DFT-r2SCAN predicts that Ca₂PtAuP₂ [Amm2] has an atomic volume of 20.4 Å3/atom. DD-r2SCANH predicts that SrAl2O4 [Pnma] has a calculated VBM–CBM gap of 7.84 eV. Experimentally, SrAl2O4 (P21) has a band gap of 6.5 eV. revTPSS gives MgScTa [P3m1] a density of states within about 0.2 eV of the Fermi energy of 0.597 states/eV per atom and a mean Fermi speed of 2.912 10⁵ m/s. rigid-ion Morse (force field) predicts that scheelite zirconium orthogermanate (under 10 GPa) has a min. optical phonon freq. at Γ (imag. as negative) of 172.4 cm^-1. DFT-HSE06 gives Zn₂SnGeP₄ [I4̄] a calculated VBM–CBM gap of 1.88 eV. SevenNet-l3i5 (machine-learned potential) predicts that MgPb4Se5 [C2/m] has a bulk elastic modulus of 47 GPa. DFT-PBEsol predicts that wurtzite zinc monosulfide [P6₃mc] has a min. optical phonon freq. at Γ (imag. as negative) of 69.07 cm^-1, a direction-averaged lattice contribution to the thermal conductivity at room temperature of 40.91 W m⁻¹ K⁻¹, a κph(300 K) perpendicular to the c axis of 40.19 W m⁻¹ K⁻¹, a κph ∥ c at room temperature of 42.35 W m⁻¹ K⁻¹ and an orientation-averaged phonon thermal conductivity at room temperature for isotopically pure material of 46.75 W m⁻¹ K⁻¹. Experimentally, ZnS (phase not stated) has a thermal conductivity of 0.27 W/(cm K) (300 K, pulse method) and a thermal conductivity of 27 W/(m K) (polycrystal, CVD, multispectral grade). Experimentally, ZnS (wurtzite, P63mc) has a thermal conductivity of 27 W/(m K) (in the basal plane). N12 gives AlInN₂ [P4̄m2] (remark: doubtful) a mean electronic dielectric constant ε∞ of 6.099 and a directionally averaged long-wavelength refractive index of 2.470. DFT (LDA) gives Sn₄P₅N₃ [R3] a density of states within about 0.4 eV of the Fermi energy of 0.261 states/eV per atom. DFT-PBEsol gives MgZn₂S₃ [P6₃mc] (cell parameters taken from CdZn₂S₃) a calculated minimum direct band gap of 2.172 eV. DFT-PBEsol predicts that LaRh₂Pt₃ [Cmmm] has a density of states within about 0.4 eV of the Fermi energy of 0.788 states/eV per atom. DFT-r2SCAN predicts that NbAgGa2 [P4/mmm] has a phonon-limited basal-plane resistivity at room temperature of 10.79 uOhm cm, a phonon resistivity ρph parallel to c at room temperature of 9.627 uOhm cm, an electron-phonon coupling strength λ of 0.214 and an electron mean free path (EMFP) at room temperature of 18.44 nm. r2SCAN+D3(BJ) gives HfSnSe₄ [C2/m] a formation energy from the elements of -0.94 eV atom⁻¹. HSE12s predicts that Mg6Ga2N [Fm-3m] has a calculated VBM–CBM gap of 0.00 eV. PET-MAD-S 1.6+D3(BJ) (machine-learned potential) predicts that BaSbBiO₆ [P312] has a min. optical phonon freq. at Γ (imag. as negative) of 91.20 cm^-1. DFT (LDA) predicts that As₄Se₃Te₃ [Cm] has a calculated minimum direct band gap of 0.324 eV. AM05 predicts that Al3C [R-3m] has an atomic volume of 13.3 Å3/atom. BEEF-vdW predicts that Sc₃HfAl₈ [P3m1] has a calculated VBM–CBM gap of 0.00 eV. PBEsol+D3 gives NaRbTe [P6̄2m] (remark: doubtful: it includes the strain energy of another functional's geometry) a formation energy from the elements of -0.77 eV atom⁻¹. DFT-HSE06 gives In₂Sb [P6₃/mmc] a density of states within about 0.4 eV of the Fermi energy of 0.340 states/eV per atom. evGW0@PBEsol predicts that Cu₄Zn₂Si₂Se₅S₃ [P1] has a calculated minimum direct band gap of 1.808 eV. DFT-r2SCAN gives InBiS₃ [Pnma] an atomic volume of 24.5 Å3/atom. TM predicts that SrSiO3 [Pm-3m] (-1.5% uniaxial strain along [110]) has an atomic volume of 9.8 Å3/atom. Experimentally, unstrained SrSiO3 (C2/c) has a volume of 14.87 Å³/atom (293 K, diffraction). DFT-HSE06 predicts that SnGe₄C [I4̄m2] has an atomic volume of 20.5 Å3/atom. DFT-r2SCAN gives TaInO₂ [R3̄m] a formation energy from the elements of -1.81 eV atom⁻¹. DFT-PBEsol gives Sr₂GeSiN₄ [I4̄] (remark: without LO-TO splitting) an ω_max(Γ) of 835 cm^-1. DFT-r2SCAN gives LiCu₂Si [Fm3̄m] an atomic volume of 11.6 Å3/atom. When it is measured, the volume is 12.04 Å³/atom (diffraction). MS2 predicts that Ag₃Cd [Pm3̄m] (cell parameters taken from Ag₃In) has a density of states within about 0.2 eV of the Fermi energy of 0.267 states/eV per atom and a mean Fermi speed of 12.79 10⁵ m/s. DFT-PBEsol predicts that fcc iridium [Fm3̄m] (-0.8% [110] uniaxial strain) has an electron-phonon coupling strength λ of 0.388 and an electron mean free path (EMFP) at room temperature of 9.439 nm. Experiment gives unstrained Ir (Fm-3m) an electron–phonon coupling constant of 0.33 (by McMillan's formula, from Tc and Debye temperature with mu* = 0.13). DFT-PBEsol gives Sr₂Ag₂MgO₂Se₂ [I4/mmm] an elastic modulus C13 of 43.58 GPa, an elastic modulus C33 of 95.76 GPa, an elastic modulus C44 of 38.76 GPa, a Poisson's ratio (Voigt–Reuss–Hill average) of 0.257, a polycrystalline P-wave velocity of 4.596 km s⁻¹ and a shear sound speed (polycrystalline) of 2.629 km s⁻¹. DFT (LDA) gives Ta₂GeC [P6₃/mmc] a density of states within about 0.2 eV of the Fermi energy of 0.305 states/eV per atom. DFT-PBEsol gives NiAlP [F4̄3m] a formation energy from the elements of -0.58 eV atom⁻¹.